DFT results

Cd3MgSe2Te2 (P3m1) by CAM-B3LYP => calculated minimum vertical band gap 3.769 eV
Al1 In1 O4 Zn1 (Imma) by r²SCAN+D4 => calculated Eg 2.84 eV
Al2 As1 Ga1 P2 (P3m1), +2% axial strain along [11-20] at fixed cross-section by PET-OMAD-S (machine-learned potential) => strain energy 3.566 meV atom⁻¹, σ_uniaxial (tensile > 0) 2.654 GPa
C1 In1 Ti2 Zr1 (P4/mmm) by HSE06 => C33 310.2 GPa, C44 73.09 GPa, Voigt-Reuss-Hill Poisson ratio ν_VRH 0.251, aggregate compressional wave velocity VP 6.630 km/s, shear sound speed (polycrystalline) 3.824 km/s, Debye temperature from elastic wave velocities 498.6 K
Zn4Se2STe (I-42m) by r²SCAN+D4 => static dielectric constant 9.6
Hf2 Ni6 Sc3 Zr1 (C2/m) by PET-OMat-S (machine-learned potential) => Debye temperature from elastic wave velocities 289.1 K
Cr1 Se2 Ti1 (P-31m) by GGA-PBEsol (remark: doubtful) => bulk modulus B 74 GPa
beta-SrGeP2O8 by HSE06+BSE => ground-state direct-exciton binding energy 1.266 eV, BSE refractive index at 589 nm 1.741
Ta1 W7 (P4/mmm) by MACE-MPA-0 (machine-learned potential) => VRH shear modulus G 141.8 GPa, Young's modulus (Voigt–Reuss–Hill average) 375.9 GPa, C11 540.3 GPa, C12 288.6 GPa, C13 246.8 GPa, C33 578.8 GPa
Ca2 Mg1 N1 P1 (P4/mmm) by LDA => min. optical phonon freq. at Γ (imag. as negative) 41.06 cm^-1
Cd2 Pb1 S1 Se2 (P-3m1) by optB88-vdW (remark: doubtful: the gap is so narrow that the bands may be inverted) => hole conductivity effective mass (directional harmonic mean) 0.510 m_e
Ca2 Pb1 Sb2 (Immm) by GGA-PBEsol => bulk modulus B 44 GPa
Ag2 Cr1 In1 O4 (C2/m) by r²SCAN (remark: not the ground state; doubtful) => hole conductivity effective mass (directional harmonic mean) 4.431 m_e
Al1 In1 Sb2 (Pmn2_1) by vdW-DF3-opt1 => calculated minimum vertical band gap 0.331 eV
Au1 Ga1 S1 Se1 (C2) by GGA-PBEsol => aggregate compressional wave velocity VP 2.652 km/s, shear sound speed (polycrystalline) 1.254 km/s, Debye temperature from elastic wave velocities 144.9 K
ZnAlBO4 (I-4) by r²SCAN+D4 (remark: doubtful: it includes the strain energy of another functional's geometry) => formation energy per atom -2.61 eV atom⁻¹
Si2MoWO10 (P-1) by GGA-PBEsol (remark: doubtful: the cell and its end members may not have kept one structure) => mixing enthalpy with respect to C2/c SiWO5 and C2/c SiMoO5 0.441 meV atom⁻¹
In1 Li6 Sn1 (P-6m2) by AM05 => volume 18.5 Å³ per atom
Cd2 P4 Si1 Sn1 (I-4) by GGA-PBEsol (remark: without LO-TO splitting) => highest phonon wavenumber at q = 0 (without LO–TO splitting) 453 cm^-1
ZrCuSn (P63mc) by rSCAN => calculated Eg 0.00 eV
Cd3 Hg1 S1 Te3 (P3m1), uniaxial strain ε = -1.5% along [11-20] by HSE06 => calculated minimum vertical band gap 0.308 eV
AgSn2Te3 (Immm), +3% uniaxial strain along [010] by GGA-PBEsol => volume 28.6 Å³ per atom
Fe3 Ga1 In2 Nb3 Ni3 (Imm2) by PBEsol+DMFT => calculated Eg 0.00 eV
K1 Mg1 Rb1 Se4 Zn2 (Cm) by r²SCAN => mass density 4.236 g/cm³, nearest-neighbor distance averaged over all atoms 2.686 angstrom, a-axis lattice constant 15.73 angstrom, b 3.999 angstrom, c-axis lattice parameter 7.816 angstrom, conventional unit cell angle β 108.3 degrees
LiMg2AlO4 (I-42m) by MACE-MPA-0 (machine-learned potential) => VRH shear modulus G 50.57 GPa, Young's modulus (Voigt–Reuss–Hill average) 130.2 GPa, C11 138.1 GPa, C12 74.59 GPa, C13 89.35 GPa, C33 135.6 GPa
Pb2SnS3 (Immm), +1.5% biaxial strain in the (010) plane by r²SCAN => volume 26.7 Å³ per atom
As1 P1 Rh3 (I2_12_12_1), +1.6% equibiaxial strain in (100) by HISS => density of electronic states g(E) within roughly 0.2 eV on either side of the Fermi level 0.312 states/eV per atom, strain energy 7.943 meV atom⁻¹, mean in-plane stress σ∥ (positive = tensile) 5.482 GPa
Al3 Pd2 Y1 (P6/mmm) by HSE06 => density of electronic states g(E) within roughly 0.2 eV on either side of the Fermi level 0.337 states/eV per atom
Ge1 Pb1 (Cm), P = 3 GPa by r²SCAN => density of electronic states g(E) within roughly 0.2 eV on either side of the Fermi level 0.170 states/eV per atom
Ge1 Pd1 (P2_13), P = 5 GPa by HSE12s => volume 15.0 Å³ per atom [measured: Ge1 Pd1 (Pnma) at ambient pressure: volume = 15.75 Å³/atom (diffraction)]
Si7 Sn1 (P-4m2) by r²SCAN => volume 21.7 Å³ per atom
Ga4C3 (R-3m) by RPA@r²SCAN => formation energy per atom 0.39 eV atom⁻¹